{"formula": "tetragonal PbTiO₃", "case": "uniaxial [001] strain of +1.5%", "experimental value": "unstrained PbTiO3 (P4mm): volume 12.63 Å³/atom (diffraction)", "xc": "DFT-PBE", "remark": "doubtful: it relaxed to a cell whose proportions differ from the given one's by over 8%", "volume [Å³/atom]": 14.2}
{"formula": "Pb₂SeTe", "sg": "R3̄m", "experimental value": "PbSe0.5Te0.5 (alloy, Fm-3m): band gap 0.3 eV (300 K, optical gap)", "xc": "HSE06@PBE", "theoretical smallest direct gap [eV]": 0.788}
{"formula": "VMoSTe₃", "sg": "P3m1", "xc": "DFT-PBE", "remark": "doubtful", "density of states within about 0.2 eV of the Fermi level [states/eV per atom]": 0.149, "spin polarisation near the Fermi level [%]": -36.11}
{"formula": "In₂Ga₂Se₃Te", "sg": "P3m1", "case": "biaxially strained by +1.5% in the (0001) plane", "xc": "PET-OMat-S+D3(BJ) (machine-learned potential)", "volume [Å³/atom]": 28.9}
{"formula": "Mg₇MnAs₄", "sg": "P4̄2m", "case": "P = 3 GPa", "xc": "DFT (LDA)", "remark": "doubtful", "net moment [μB/atom]": 0.23}
{"formula": "Ge₄SSe₂Te", "sg": "C2/m", "xc": "DFT-PBEsol", "mean distance from the Ge site to its 6 nearest neighbours [Å]": 2.798}
{"formula": "SrMn2P2", "sg": "P-3m1", "xc": "DFT-PBEsol", "volume [Å³/atom]": 17.4}
{"formula": "BaAl₂TiO₆", "sg": "R32", "xc": "DFT-PBEsol", "hole mass (harmonic mean over directions) [m_e]": 0.992}
{"formula": "Mo6CoIr", "sg": "Pm-3", "xc": "RPBE", "density of states within about 0.2 eV of the Fermi level [states/eV per atom]": 1.220, "spin polarisation near the Fermi level [%]": -11.07, "largest spin moment on one atom [μB]": 1.239}
{"formula": "Mn₃Fe₈Co", "sg": "R32", "case": "-2.25% axial strain along [11̄00] at fixed cross-section", "xc": "MEAM (force field)", "energy relative to the unstrained cell [meV/atom]": 3.251, "uniaxial stress, positive in tension [GPa]": -4.545}
{"formula": "In₄AlP₅", "sg": "Cm", "case": "uniaxial [010] strain of -0.75%", "xc": "DFT-PBEsol", "mean electron mass [m_e]": 0.08}
{"formula": "FeWS₃Se", "sg": "P3m1", "xc": "DFT-r2SCAN", "density of states within about 0.2 eV of the Fermi level [states/eV per atom]": 0.413, "spin polarisation near the Fermi level [%]": -65.57, "largest spin moment on one atom [μB]": 1.792}
{"formula": "Hf₂ZrTiS₈", "sg": "P2/m", "case": "biaxially strained by -3% in the (001) plane", "xc": "PBE+D3(BJ)", "remark": "doubtful: the gap is so narrow that the bands may be crossed or inverted", "theoretical smallest direct gap [eV]": 0.124}
{"formula": "Nb₃VO₈", "sg": "Cmmm", "case": "uniaxial [001] strain of +2.4%", "xc": "DFT-r2SCAN", "theoretical band gap [eV]": 0.00}
{"formula": "BiNiO3", "sg": "R3c", "xc": "DFT-r2SCAN", "remark": "doubtful: it includes the strain energy of another functional's geometry", "energy of formation [eV/atom]": -1.13}
{"formula": "Al₆P₂As₃Sb", "sg": "Cm", "xc": "GFN1-xTB (tight binding)", "volume [Å³/atom]": 22.0}